Compound & Space group & measured & Functional & Result \\
\hline
ThCr2Si2-type BaNi₂As₂ & - & band gap = 0 eV (metallic, no gap) & r2SCAN+rVV10 & calculated band gap 0.0 eV \\
NaNdS₂ & R3̄m & - & r2SCAN & volume 24 Å³/atom \\
Rb₂HfF₆ & P3̄m1 & - & HSE06 & calculated least direct gap 9.54 eV \\
MgMoTe₂Cl₂ & P3m1 & - & HSE06 with spin-orbit coupling & calculated band gap 1.2 eV \\
HgGeTeO₆ & P312 & - & r2SCAN & net moment 0.0 μB/atom \\
K₂LiP & Cmcm & - & PBEsol, with the gap widened to HSE06's & electronic permittivity with the gap widened to HSE06's 5.2; static permittivity with the gap widened to HSE06's 12.2 \\
Na₃Ag₃Sb₂ & R3̄m & - & r2SCAN+rVV10 & density 5.22 g/cm³; energy above competing phases 19 meV/atom; cohesive energy 2.61 eV/atom \\
KAgTe & P63/mmc & - & r2SCAN+rVV10 & lowest optical vibration at Γ 42 cm⁻¹; highest vibration at Γ, with the longitudinal shift 161 cm⁻¹ \\